formula  symmetry  case  functional  remark  result  experiment
Ti4Mo3  Cm  (010)-plane biaxial strain: +2%  DFT-PBEsol  -  density of states within about 0.2 eV of the Fermi energy 1.215 states/eV per atom; strain energy 10.59 meV per atom; half-trace of the in-plane stress tensor (compression negative) 5.133 GPa  -
Hf3GeO8  I-42m  at the lattice parameters of Hf3SiO8  HISS+SOC  -  calculated electronic band gap 7.36 eV  -
Zr2TiPd2Ni2As4  Pm  +3% equibiaxial strain in (001), other strain components zero  PET-OMat-S+D3(BJ) (machine-learned potential)  -  strain energy 26.53 meV per atom; half-trace of the in-plane stress tensor (compression negative) 8.092 GPa  -
CrRu2Rh6  C2/m  -  DFT-r2SCAN  -  ΔHf 0.01 eV per atom  -
La2BiAsO4Te2  Amm2  -  DFT-r2SCAN  -  minimum optical phonon frequency ω_min at the Γ point (imaginary modes negative) -102.7 cm-1  -
Ru5Mo3  P4/mmm  -  MS-B86bl  -  calculated electronic band gap 0.00 eV  -
C3H3N7S3  P-1  -  HSE06+D3  -  calculated minimum direct band gap 1.902 eV  -
LiInGeS4  I-4  -  DFT-PBEsol  -  average electron effective mass 0.35 m0  -
tetragonal MoB  -  pressurized to 2 GPa  DFT (LDA)  -  calculated electronic band gap 0.00 eV  MoB (α, I41/amd) at ambient pressure: band gap 0 eV (metallic, no gap)
Ba3SrNb2O9  P6_3/mmc  -  DFT-PBEsol  -  atomic volume 16.3 Å³/atom  volume 16.33 Å³/atom (diffraction)
USi3  Pm-3m  -  rVV10  -  bulk modulus B 123 GPa  -
AgInSe2  R-3m  -  DFT-PBEsol  -  θD from elastic constants 194.4 K  AgInSe2 (chalcopyrite, I-42d): Debye temperature 138 K (single crystal)
Ni3In2Bi  P6/mmm  (0001)-plane biaxial strain: +2.25%  LDA (VWN)  -  calculated electronic band gap 0.00 eV  -
CoAgCu3  R3m  -3% biaxial strain in the (0001) plane, other dimensions held  BEEF-vdW  -  net spin moment 0.32 μ_B/atom  -
NbRu4Al3  Cmmm  -  DFT-r2SCAN  -  atomic volume 13.9 Å³/atom  -
MgCdHg2Te4  Pmm2  -  B3LYP  -  calculated electronic band gap 1.27 eV  -
ZnSiPAs  Cc  -  DFT-PBEsol  -  minimum optical phonon frequency ω_min at the Γ point (imaginary modes negative) 83.87 cm-1  -
In4GaAs4Sb  R3m  -  WC  doubtful: it includes the strain energy of another functional's geometry  ΔHf -0.20 eV per atom  -
Mg2AuInS4  I-42m  (001)-plane biaxial strain: +1%  PBE0-1/3  -  calculated minimum direct band gap 3.441 eV  -
SrCa3Po4  Pm-3m  +1.5% equibiaxial strain in (110), other strain components zero  DFT-r2SCAN  -  hole effective mass mh* harmonically averaged over directions 0.295 m0; median energy of optical transitions 4.731 eV; strain energy 3.725 meV per atom; half-trace of the in-plane stress tensor (compression negative) 1.154 GPa  -
MnP-type WP  Pnma  +1.5% uniaxial strain along [010], other dimensions held  PET-OMAD-S (machine-learned potential)  -  strain energy 3.114 meV per atom; uniaxial stress (tension positive) 4.490 GPa  -
CsO2Cl  Cmcm  (100)-plane biaxial strain: +1.5%  HSE06+BSE  -  EB of the lowest-lying direct exciton 3.380 eV  -
VMn2Al5  I4/mmm  -  SevenNet-l3i5 (machine-learned potential)  -  atomic volume 13.8 Å³/atom  -
Pb5S3Se2  Immm  -  DFT-r2SCAN  -  calculated minimum direct band gap 0.540 eV  -
SmSF  P4/nmm  -  DFT-r2SCAN  -  density of states within about 0.2 eV of the Fermi energy 0.779 states/eV per atom; near-EF spin polarization 99.18 %; largest atomic spin magnetic moment 4.973 μ_B  -
Pb4Sn3Se2Te5  R3m  -  DFT-HSE06  doubtful: the cell may not be fully relaxed  calculated minimum direct band gap 0.637 eV  -
Sb2O2Se  Immm  at 0.5 GPa  rMS-RPBEl  -  density of states within about 0.2 eV of the Fermi energy 0.073 states/eV per atom  -
MgCl2  -  sheet, -0.5% biaxial strain in its plane  DFT-HSE06  -  calculated minimum direct band gap 7.515 eV; hole effective mass mh* harmonically averaged over directions 0.932 m0; strain energy 0.356 meV per atom; average in-plane stress (tensile positive) -0.284 N/m  -
Mo4AgGeC2  P-6m2  -  DFT-r2SCAN  -  ΔHf 0.03 eV per atom  -
AuCuO  P2_1/m  -  HSEsol  -  calculated minimum direct band gap 1.442 eV  -
Bi2Sb4SeTe8  P3m1  -  PBEsol+D3(BJ)  doubtful: it includes the strain energy of another functional's geometry  ΔHf -0.12 eV per atom  -
SrHOF  P6_3mc  -  DFT-HSE06  -  calculated minimum direct band gap 6.616 eV  -